According to PBEsol, α-chromium has a cell volume per atom of 11.1 Å3/atom. When Cr (Im-3m) is measured, the volume is 11.99 Å³/atom (diffraction).
At the MACE-MPA-0 (machine-learned potential) level, orthorhombic CoAgInSb (Pmn21) shows a cell volume per atom of 20.2 Å3/atom.
At the LDA level, WZ aluminum arsenide shows a cell volume per atom of 22.3 Å3/atom. Experiment gives AlAs (F-43m) a volume of 22.67 Å³/atom (diffraction).
At the MACE-MPA-0 (machine-learned potential) level, orthorhombic Ni5AgSn2 (Amm2) (at 5 GPa) shows a cell volume per atom of 13.4 Å3/atom.
According to PET-MAD-S 1.6 (machine-learned potential), trigonal ordered Ga0.5Al0.5N (P3m1) has a cell volume per atom of 10.9 Å3/atom.
According to PW91, KMgAs (P4/nmm) has a cell volume per atom of 27.5 Å3/atom.
According to PBEsol, orthorhombic NaLi2S3 (Amm2) has a cell volume per atom of 18.4 Å3/atom.
According to PBEsol, rhombohedral HgZnSSe (R3m) has a cell volume per atom of 23.8 Å3/atom.
At the SevenNet-0 (machine-learned potential) level, orthorhombic IrCo5 (Amm2) (at 3 GPa) shows a cell volume per atom of 11.3 Å3/atom.
At the r2SCAN level, tetragonal ordered Ga0.25Al0.75S (I-42m) (at 2.5 GPa) shows a cell volume per atom of 19.8 Å3/atom.
According to PBEsol, cubic GaAlO3 (Pm-3m) has a cell volume per atom of 9.6 Å3/atom.
At the MACE-MPA-0 (machine-learned potential) level, rhombohedral Sc5Al2N7 (R-3m) shows a cell volume per atom of 10.6 Å3/atom.